formula; space group; case; method; remark; result; observed
antifluorite Ca2Si; -; -; SevenNet-0+D3(BJ) (machine-learned potential); -; volume 29.4 Å³ per atom; -
BiAlO3; R3m, #160; -1.2% biaxial strain in the (0001) plane; HSE06@PBE; -; computed band gap 4.05 eV; -
Mg4V2O7; Cmce, #64; -; PBE+U; -; net moment 0.00 μB per atom; -
GeCSe4; C2, #5; -; PBE; -; mean distance from the Se site to its first shell of neighbours 2.152 Å; -
Ru8N5; P4/mmm, #123; -; PBEsol; -; volume 10.7 Å³ per atom; -
SnSi4C5; R3m, #160; -0.5% biaxial strain in the (0001) plane; PBE; -; "lattice constant a 3.177 Å; lattice constant c 39.48 Å; density 4.202 g/cm³; mean distance to the nearest neighbour 1.910 Å; shortest distance from Si to its first shell of neighbours 1.849 Å; longest distance from Si to its first shell of neighbours 1.938 Å"; -
VS2; P-3m1; -; rVV10; without LO-TO splitting; top optical phonon 414 cm⁻¹; highest zone-centre phonon = 390 cm⁻¹ (powder, 5 K, far-infrared absorption in a CsI pellet)
InGaZnO4; R3m; +0.8% biaxial strain in the (0001) plane; PET-MAD-S 1.6 (machine-learned potential); -; "energy relative to the unstrained cell 1.208 meV/atom; mean in-plane stress, positive in tension 2.100 GPa"; -